Simulation summary

CdPtAs2 (R3m) by PET-MAD-S 1.6 (machine-learned potential) (remark: without LO-TO splitting) → highest-frequency Γ mode without LO–TO splitting 226 cm-1
MnBr₂, isolated sheet, +0.5% in-plane biaxial strain by PBEsol (remark: without LO-TO splitting) → highest-frequency Γ mode without LO–TO splitting 237 cm-1
Mg2TlAlCl8 (Cmmm) by PET-MAD-S 1.6 (machine-learned potential) (remark: without LO-TO splitting) → highest-frequency Γ mode without LO–TO splitting 511 cm-1
Na4SrSe2F2 (P4/mmm) by PBE+D3(BJ) (remark: without LO-TO splitting) → highest-frequency Γ mode without LO–TO splitting 282 cm-1
CuAu-ordered GaAs₀.₅Sb₀.₅ by PET-OMat-S (machine-learned potential) (remark: without LO-TO splitting) → highest-frequency Γ mode without LO–TO splitting 231 cm-1
trigonal Mg₂PI (P3m1, #156) by LDA (remark: without LO-TO splitting) → highest-frequency Γ mode without LO–TO splitting 408 cm-1
PbAl2ZrO6 (P4/mmm) by PBEsol (remark: without LO-TO splitting) → highest-frequency Γ mode without LO–TO splitting 836 cm-1
rhombohedral GeTe, +1.6% biaxial strain in (112̄0), no Poisson relaxation by LDA (remark: without LO-TO splitting) → highest-frequency Γ mode without LO–TO splitting 143 cm-1; vs experiment: unstrained GeTe (rhombohedral ferroelectric, R3m): highest zone-centre phonon 127 cm⁻¹ (Raman scattering)
Co3Cu4Ga (P3m1) by SevenNet-0 (machine-learned potential) (remark: without LO-TO splitting) → highest-frequency Γ mode without LO–TO splitting 255 cm-1
trigonal ordered Ga₀.₅Al₀.₅N (P3m1, #156) by PBE (remark: without LO-TO splitting) → highest-frequency Γ mode without LO–TO splitting 685 cm-1
tetragonal InSc₂YN₄ (I4̄m2, #119), +2% biaxial strain in (001), no Poisson relaxation by PBE (remark: without LO-TO splitting) → highest-frequency Γ mode without LO–TO splitting 490 cm-1
tetragonal Ag₂ClF (P4/mmm, #123) by PET-MAD-S 1.6 (machine-learned potential) (remark: without LO-TO splitting) → highest-frequency Γ mode without LO–TO splitting 255 cm-1
cubic MnFe₃ (Pm3̄m, #221) by MACE-MPA-0 (machine-learned potential) (remark: without LO-TO splitting) → highest-frequency Γ mode without LO–TO splitting 162 cm-1
ordered Hf₀.₅Zr₀.₅O₂, isolated sheet, uniaxial ΔL/L0 = +2% along the in-plane direction orthogonal to a shortest lattice vector by PET-MAD-S 1.6 (machine-learned potential) (remark: without LO-TO splitting) → highest-frequency Γ mode without LO–TO splitting 644 cm-1
cubic AlPdCuAg (F4̄3m, #216) by PBEsol (remark: without LO-TO splitting) → highest-frequency Γ mode without LO–TO splitting 258 cm-1
trigonal LuLaO₃ (P3m1, #156), (0001)-plane biaxial strain: -2% by PBEsol (remark: without LO-TO splitting) → highest-frequency Γ mode without LO–TO splitting 514 cm-1
orthorhombic ordered Si₀.₅Sn₀.₅ (Fmmm, #69), (010)-plane biaxial strain: -2.4% by PBEsol (remark: without LO-TO splitting) → highest-frequency Γ mode without LO–TO splitting 449 cm-1
orthorhombic NiCoRuSi₆ (Imm2, #44) by PET-OMat-S (machine-learned potential) (remark: without LO-TO splitting) → highest-frequency Γ mode without LO–TO splitting 363 cm-1
zinc-blende ZnTe by CHGNet 0.3.0 (machine-learned potential) (remark: without LO-TO splitting) → highest-frequency Γ mode without LO–TO splitting 156 cm-1; vs experiment: highest zone-centre phonon 177 cm⁻¹ (zinc blende, single crystal, 300 K, off-resonance Raman)
cubic Ge₂Si (Fm3̄m, #225), in the unit cell of Pt₂Si by SevenNet-l3i5 (machine-learned potential) (remark: without LO-TO splitting) → highest-frequency Γ mode without LO–TO splitting 273 cm-1
cubic LaSrRbTeO₆ (F4̄3m, #216) by MACE-MPA-0 (machine-learned potential) (remark: without LO-TO splitting) → highest-frequency Γ mode without LO–TO splitting 712 cm-1
tetragonal ordered Sn₀.₅Ge₀.₅O (P4/nmm, #129) by rev-vdW-DF2 (remark: without LO-TO splitting) → highest-frequency Γ mode without LO–TO splitting 523 cm-1
cubic VNb (Pm3̄m, #221) by PBE (remark: without LO-TO splitting) → highest-frequency Γ mode without LO–TO splitting 238 cm-1
tetragonal ordered Mg₀.₅Cd₀.₅Te (P4̄m2, #115), -0.8% uniaxial strain parallel to [001] by PBEsol (remark: doubtful: the differences between the cells may be largely numerical noise or rounding; without LO-TO splitting) → highest-frequency Γ mode without LO–TO splitting 266 cm-1
monoclinic Hg₅ZnS₆ (Pm, #6) by SevenNet-l3i5+D3(BJ) (machine-learned potential) (remark: without LO-TO splitting) → highest-frequency Γ mode without LO–TO splitting 302 cm-1
tetragonal ordered Hf₀.₅Zr₀.₅N (P4/mmm, #123), +2% uniaxial strain parallel to [100] by PBEsol (remark: without LO-TO splitting) → highest-frequency Γ mode without LO–TO splitting 524 cm-1
MgPbHfTiO6 (F-43m) by MACE-MPA-0+D3(BJ) (machine-learned potential) (remark: without LO-TO splitting) → highest-frequency Γ mode without LO–TO splitting 874 cm-1
rhombohedral InBNAs (R3m, #160) by LDA (remark: without LO-TO splitting) → highest-frequency Γ mode without LO–TO splitting 966 cm-1
cubic InAs (F4̄3m, #216), +2.4% biaxial strain in (111), no Poisson relaxation by CHGNet 0.3.0 (machine-learned potential) (remark: without LO-TO splitting) → highest-frequency Γ mode without LO–TO splitting 130 cm-1; vs experiment: unstrained InAs (F-43m): highest zone-centre phonon 214.8 cm⁻¹
Ge-II by PBE (remark: without LO-TO splitting) → highest-frequency Γ mode without LO–TO splitting 159 cm-1; vs experiment: Ge (Fd-3m): highest zone-centre phonon 301 cm⁻¹ (Raman spectroscopy)
tetragonal ordered Mg₀.₅Zn₀.₅O (P4̄m2, #115), (001)-plane biaxial strain: -0.75% by PBE (remark: without LO-TO splitting) → highest-frequency Γ mode without LO–TO splitting 520 cm-1
orthorhombic AgCo (Cmmm, #65) by MACE-MPA-0 (machine-learned potential) (remark: without LO-TO splitting) → highest-frequency Γ mode without LO–TO splitting 189 cm-1